Formula	Symmetry	Theory	Result	experimental value
CaAl2Si2O7(OH)2·H2O	Cmcm	RPBE	unit-cell parameter a 5.971 Å; b-axis length 9.037 Å; lattice parameter c 13.371 Å	a = 5.847, b = 8.79, c = 13.128 Å (295 K, diffraction, on the paper's own axes)
orthorhombic Cu2S4SiZn	-	HSE06+D3	unit-cell parameter a 7.248 Å; b-axis length 6.377 Å; lattice parameter c 6.078 Å	a = 7.437, b = 6.4, c = 6.139 Å (296 K, diffraction, on the paper's own axes)
monoclinic LaO4V	-	DFT (LDA)	unit-cell parameter a 6.598 Å; b-axis length 7.172 Å; lattice parameter c 8.231 Å; beta 125.64 degrees	b = 7.276, c = 6.724 Å (monoclinic monazite, 300 K, P21/n setting, powder XRD, on the paper's own axes)
CaZn2	Imma	revPBE+D3	unit-cell parameter a 4.496 Å; b-axis length 7.176 Å; lattice parameter c 7.357 Å	a = 4.591, b = 7.337, c = 7.667 Å (on the paper's own axes)
delta-YH2	Fm-3m	LAK	unit-cell parameter a 5.254 Å	a = 5.201 Å (295 K, X-ray diffraction)
orthorhombic CdCu2GeS4	-	r²SCANh	unit-cell parameter a 7.701 Å; b-axis length 6.535 Å; lattice parameter c 6.290 Å	a = 7.702, b = 6.549, c = 6.293 Å (orthorhombic wurtzite-like, diffraction, on the paper's own axes)
Al5Co2	P6_3/mmc	rev-vdW-DF2	unit-cell parameter a 7.649 Å; lattice parameter c 7.557 Å	a = 7.671, c = 7.62 Å (hexagonal)
BaCuEr2O5	Pnma	DFT-PBEsol	unit-cell parameter a 11.984 Å; b-axis length 5.580 Å; lattice parameter c 7.034 Å	a = 12.142, b = 5.646, c = 7.107 Å (diffraction, on the paper's own axes)
CsNO3	P3_1	revTPSS	unit-cell parameter a 11.102 Å; lattice parameter c 7.846 Å	a = 10.902, c = 7.74 Å (diffraction)
RbClO3	R3m	PBE0	unit-cell parameter a 6.030 Å; lattice parameter c 9.049 Å	a = 6.089, c = 8.174 Å (298 K, X-ray powder diffraction)
Cd4I3P2	Pbca	B3LYP	unit-cell parameter a 12.992 Å; b-axis length 13.358 Å; lattice parameter c 13.123 Å	a = 12.654, b = 12.89, c = 12.725 Å (diffraction, on the paper's own axes)
B8Cd12Ge17O58	P-4	DFT-PBEsol	unit-cell parameter a 14.949 Å; lattice parameter c 4.719 Å	a = 14.928, c = 4.697 Å (293 K, diffraction)
Ba3GeS5	Pnma	hybrid DFT (HSE06)	unit-cell parameter a 12.098 Å; b-axis length 9.566 Å	a = 12.053, b = 9.55, c = 8.598 Å (296 K, diffraction, on the paper's own axes)
chalcopyrite CuGaSe2	-	rev-vdW-DF2	unit-cell parameter a 5.645 Å; lattice parameter c 11.199 Å	a = 5.6 Å (chalcopyrite, X-ray diffraction)
millerite (NiS)	R3m	OFR2	unit-cell parameter a 9.469 Å; lattice parameter c 3.122 Å	a = 9.616, c = 3.152 Å (millerite, 298 K, X-ray diffraction)
H9K2Re	P-62m	vdW-DF3-opt2	unit-cell parameter a 9.411 Å; lattice parameter c 5.459 Å	a = 9.585, c = 5.532 Å (powder, synchrotron X-ray diffraction)
PtAs2	Pa-3	B3LYP	unit-cell parameter a 6.090 Å	a = 5.975 Å (cubic pyrite, powder X-ray diffraction refinement)
PRe2	Pnma	DFT-PBE	unit-cell parameter a 5.566 Å; b-axis length 2.956 Å; lattice parameter c 10.108 Å	a = 5.54, b = 2.939, c = 10.04 Å (diffraction, on the paper's own axes)
RhSn2	I4/mcm	r²SCAN+rVV10	unit-cell parameter a 6.411 Å; lattice parameter c 5.682 Å	a = 6.4, c = 5.64 Å (C16, above 500 C form)
rhombohedral Ni3S2	-	r²SCAN0	unit-cell parameter a 6.003 Å; lattice parameter c 7.445 Å	a = 5.746, c = 7.134 Å (heazelwoodite, rhombohedral)
B2 AgY	-	B3LYP	unit-cell parameter a 3.681 Å	a = 3.61 Å (diffraction)
ZrPt	Cmcm	RPBE	unit-cell parameter a 3.470 Å; b-axis length 10.479 Å; lattice parameter c 4.337 Å	-
cubic CoSe2	Pa-3	RPBE	unit-cell parameter a 5.914 Å	a = 5.866 Å (pyrite)
cubic spinel CdCr2O4	-	DFT (r2SCAN)	unit-cell parameter a 8.610 Å	a = 8.567 Å (spinel)